r²SCAN+rVV10 gives orthorhombic HfS2 [Pnma, No. 62] (remark: without LO-TO splitting) a highest optical phonon frequency at Γ of 374 cm-1. As measured, HfS2 (P-3m1) has a highest zone-centre phonon of 336 cm⁻¹ (single crystal, Raman scattering).